Computed values

When a sheet of HgTeSe2 (space group C2/m) (1 layer) is calculated with GW (G0W0@r²SCAN), the calculated energy band gap is 3.01 eV.
When the (101) face of tetragonal Hf2Cu2Ga (space group P4/mbm) (13.2 Å film) is calculated with HISS, the calculated energy band gap is 0.00 eV.
We ran DFT (PBEsol) on the (100) surface of YPdBi2 (space group P4/nmm) (9.2 Å film) and found that its calculated energy band gap is 0.00 eV.
We ran N12 on the (10-10) face of hexagonal NiIn6Bi2 (space group P-62m) (13.8 Å film) and found that its calculated energy band gap is 0.00 eV.
We ran DFT (PBEsol) on orthorhombic magnesium orthostannate (space group Pbam) and found that its calculated energy band gap is 2.91 eV.
When Co4Cu3PtNi6 (space group P1) is calculated with r2SCAN meta-GGA, the calculated energy band gap is 0.00 eV.
When hexagonal Mg2PdAl (space group P63/mmc) is calculated with HSE06 hybrid DFT, the calculated energy band gap is 0.00 eV.
When orthorhombic ordered Ga0.4Al0.6As0.8Sb0.2 (space group Imm2) is calculated with HISS, the calculated energy band gap is 1.82 eV.
We ran optB88-vdW on a (010)-oriented slab of Ru2Si (about 8 Å thick, with W for the outermost Ru) and found that its calculated energy band gap is 0.00 eV.
We ran DFT (PBEsol) on a (11-20)-oriented slab of BaAg2Al (about 11 Å thick (on the ordered crystal's own axes), with Li for the outermost Ag) and found that its calculated energy band gap is 0.00 eV.
As measured, ZnSnO3 (phase not stated) has a band gap of 3.5 eV (1e+20 carriers per cm³). We ran sX-LDA on monoclinic zinc metastannate (space group C2) and found that its calculated energy band gap is 2.27 eV.
When a (010) film of Ba2Ag2Sn (about 13 Å thick (on the ordered crystal's own axes), with Cu for the outermost Ag) is calculated with HSE06 hybrid DFT, the calculated energy band gap is 0.00 eV.
When a nanosheet of monoclinic BiIn2Sb3Te9 (space group Cm) (1 layer) is calculated with BEEF-vdW, the calculated energy band gap is 0.31 eV.
We ran HSE06 hybrid DFT on the (11-20) face of trigonal Fe3Co5 (space group P3m1) (6.1 Å film) and found that its calculated energy band gap is 0.00 eV.
We ran r²SCAN-L on SnHgS2 (space group P-1) and found that its calculated energy band gap is 0.00 eV.
In experiments on GdF3 (Pnma), the band gap is 11.0 eV (film). We ran DFT (PBEsol) on the (010) surface of GdF3 (space group Pnma) (7.0 Å film) and found that its calculated energy band gap is 4.37 eV.
We ran r2SCAN meta-GGA on the (10-10) surface of Ca2Pd6Sb3 (space group P-62m) (19.7 Å film) and found that its calculated energy band gap is 0.00 eV.
When the (010) face of monoclinic ordered Hg0.2Zn0.8Se0.2Te0.8 (space group Cm) (6.4 Å film) is calculated with HISS, the calculated energy band gap is 2.68 eV.
When double perovskite LiLa2SbO6 is calculated with r2SCAN meta-GGA, the calculated energy band gap is 4.93 eV.
When the (100) surface of HfTiTa2Ge2 (space group I4mm) (5.7 Å film) is calculated with HSE06 hybrid DFT, the calculated energy band gap is 0.00 eV.
We ran MS1 on the (100) face of orthorhombic CuZn3Ga (space group Cmcm) (8.6 Å film) and found that its calculated energy band gap is 0.00 eV.
Experiment gives bulk SrTa2O6 (Pnma) a band gap of 4.4 eV (powder, diffuse-reflection absorption spectroscopy). We ran HISS on the (11-20) face of trigonal strontium metatantalate (space group P-31m) (5.3 Å film) and found that its calculated energy band gap is 6.71 eV.
We ran GAM on the (010) face of monoclinic ordered Ga1.5Al0.5Se0.5Te2.5 (space group Cm) (8.3 Å film) and found that its calculated energy band gap is 1.39 eV.
When a sheet of HfSnS4 (space group C2/c) (2 layers) is calculated with rVV10, the calculated energy band gap is 0.89 eV.